Simulation summary

Ni4B (#166) | SevenNet-0 (machine-learned potential) | lowest zone-center optical phonon frequency (negative if imaginary): 86.45 cm^-1
Ir2ZnAl (#131) | rVV10 | calculated band gap: 0.0 eV
RaMgBiH (#156) | PBEsol (remark: without LO-TO splitting) | highest Γ-point phonon frequency: 999 cm^-1
Fe2Pt3Ni3 (Cm) | PBEsol | cell volume per atom: 13 Å³ per atom
V2Co3Pd (C2) | PBEsol | formation enthalpy: -0.1 eV per atom
NbCoCu4 (#216), ε_biax = +3% in the (001) plane | r2SCAN+rVV10 | strain energy per atom: 21.48 meV per atom | mean in-plane normal stress in the tension-positive convention: 8.969 GPa
Mo15Sn2Se19 (R-3c), -2% biaxial strain in the (0001) plane | PET-MAD-S 1.6 (machine-learned potential) (remark: without LO-TO splitting) | highest Γ-point phonon frequency: 275 cm^-1
C2H12F6N6Ti (C2/m) | HSE06+D3 | calculated band gap: 4.5 eV
AsNO (#9), with the lattice vectors of PNO | WC | effective mass of electrons: 0.44 m0
nitrogen dioxide (#2), P = 6 GPa | rVV10 | cell volume per atom: 10 Å³ per atom; vs measured: NO2 (P21/c) at ambient pressure: volume 13.54 Å³/atom (228 K, diffraction)
BaCa2NP (P4/mmm), at 4.5 GPa | HSE06 | calculated band gap: 0.4 eV
SnGe (P21) | r2SCAN | calculated band gap: 0.3 eV
Sc3IrZn2 (I4/mmm), -1% biaxial strain in the (001) plane | r2SCAN | cell parameter a: 4.601 Å | unit-cell edge length c: 19.92 Å | theoretical density: 7.209 g/cm3 | mean nearest-neighbour distance: 2.812 Å | distance from iridium to the closest atom in its first coordination shell: 2.791 Å | longest Ir–neighbour distance in the first coordination sphere: 2.842 Å
MnFe2MgN (P4/mmm) | sX-LDA | calculated band gap: 0.0 eV
PbSi2 (#156) | SCAN | cell volume per atom: 26 Å³ per atom
Cd2Hg3S3Se2 (#44) | PET-OMAD-S (machine-learned potential) | formation enthalpy: -0.3 eV per atom
double perovskite Ba2FeMoO6 (Fm-3m) | r2SCAN | cell volume per atom: 13 Å³ per atom; vs measured: volume 13.13 Å³/atom (diffraction)
Lu2Br5 (#11), ε_[010] = +3%, uniaxial | r2SCAN+D3(BJ) | longest Lu–neighbour distance in the first coordination sphere: 3.025 Å | strain averaged over the two transverse directions: -1.071 %
InAl5B2N8 (#156) | HSE06 | formation enthalpy: -1.0 eV per atom
rock-salt potassium bromide (#225), ε_[111] = +3%, uniaxial | r2SCAN | cell volume per atom: 36 Å³ per atom; vs measured: unstrained KBr (Fm-3m): volume 35.69 Å³/atom (diffraction)
Ruddlesden–Popper Sr3V2O7 (I4/mmm) | SOGGA11 (remark: doubtful: it includes the strain energy of another functional's geometry) | formation enthalpy: -2.3 eV per atom
VCrC (#162), with the lattice vectors of VCrN | r2SCAN+rVV10 | calculated band gap: 0.0 eV
YNaPb2S4 (P2/m), on the lattice of YNaSn2S4 | SCAN+rVV10 | calculated band gap: 1.5 eV
TiCr2S6 (#12) | r2SCAN+rVV10 | cell volume per atom: 18 Å³ per atom
Li2SnSe2Te (#36), P = 0.5 GPa | PBEsol | harmonic average of the effective mass of holes over crystal directions: 0.532 m0
MnAgIn2Te4 (#121) | PBEsol | K0: 38 GPa
CdZnPbO4 (#10) | HSEsol | calculated lowest direct bandgap: 1.288 eV | median photon energy of the optical transitions: 7.451 eV
Mg2HgZn2Te5 (#119) | r2SCAN+D4 | effective mass of electrons: 0.13 m0
CdI2-type nickel dioxide | DD-r2SCANH (remark: doubtful: the k-points may have missed a band edge, or a crossing of bands) | calculated band gap: 2.2 eV
TiMoGe (Pnma), -1% uniaxial strain along [010] | r2SCAN | calculated band gap: 0.0 eV
CdSiBr6 (#148) | DD-r2SCANH | calculated band gap: 2.7 eV
CsInMo2O8 (P-3m1), +2.4% uniaxial strain along [11-20], other dimensions held | r2SCAN | calculated band gap: 4.6 eV